Calculations on CsPO3 (caesium metaphosphate) in P212121, orthorhombic with r2SCAN+rVV10 yield a volume of 18.1 Å³ per atom. Calculations on BaZrWO6 in P6322, hexagonal with r²SCAN yield a volume of 15.9 Å³ per atom. Calculations on ordered W0.5Mo0.5IBr2 in Pmma, orthorhombic with r2SCAN+U yield a volume of 35.8 Å³ per atom. Calculations on LaPt2Al in P63/mmc with r²SCAN yield a volume of 20.9 Å³ per atom. Calculations on SrLuScO4 in Cmc21, orthorhombic with r²SCAN yield a volume of 13.3 Å³ per atom. With r2SCAN+rVV10, we obtain for Cs2IrO3 in Immm, orthorhombic a volume of 21.2 Å³ per atom. With r2SCAN+D4, we obtain for POF3 (phosphoryl trifluoride) in P-3m1, trigonal a volume of 14.3 Å³ per atom. Calculations on BaLaFe8 in P4/mmm, tetragonal with r²SCAN yield a volume of 17.8 Å³ per atom. With r²SCAN, we obtain for RbNa2Bi in Fm-3m, cubic a volume of 32.1 Å³ per atom. Calculations on ordered Ba0.5Sr0.5Fe2O4 in P21, monoclinic with r²SCAN yield a volume of 15.4 Å³ per atom. In experiments on Ba0.5Sr0.5Fe2O4 (P-31m), the volume is 14.88 Å³/atom (diffraction). With r2SCAN+U, we obtain for Ag3Ni2F7 in C2/m, monoclinic a volume of 13.8 Å³ per atom. With r2SCAN+rVV10, we obtain for La2CdS2I4 in R-3m, rhombohedral a volume of 35.9 Å³ per atom. With r²SCAN, we obtain for Cs2Ba3Sn12 in P-31m, trigonal a volume of 41.1 Å³ per atom. Calculations on BaCo2Se4 in I4/m, tetragonal with r²SCAN yield a volume of 24.5 Å³ per atom. Calculations on Rb2TaF6 in I4/mmm, tetragonal with r2SCAN+rVV10 yield a volume of 17.6 Å³ per atom. Calculations on Mn3O2F6 in C2/m, monoclinic with r2SCAN+U yield a volume of 11.2 Å³ per atom. With PBE, we obtain for Hf2N2Se in P-3m1 a volume of 15.2 Å³ per atom. With r²SCAN, we obtain for RbCdAs in P4/nmm a volume of 29.6 Å³ per atom. With HSEsol, we obtain for KAgS in P4/nmm, tetragonal a volume of 22.8 Å³ per atom. With r²SCAN, we obtain for TiCrBeB in Pmmn, orthorhombic a volume of 10.3 Å³ per atom. Calculations on Cs2AgTeCl in P63/mmc, hexagonal with r²SCAN yield a volume of 39.7 Å³ per atom. Calculations on Eu2SeF2 in P-3m1, trigonal with r2SCAN+rVV10 yield a volume of 20.8 Å³ per atom. Calculations on Cr2O3F in Amm2, orthorhombic with HSE06 yield a volume of 9.9 Å³ per atom. With r2SCAN+rVV10, we obtain for NiAs-type barium monoxide in P63/mmc, hexagonal a volume of 20.2 Å³ per atom.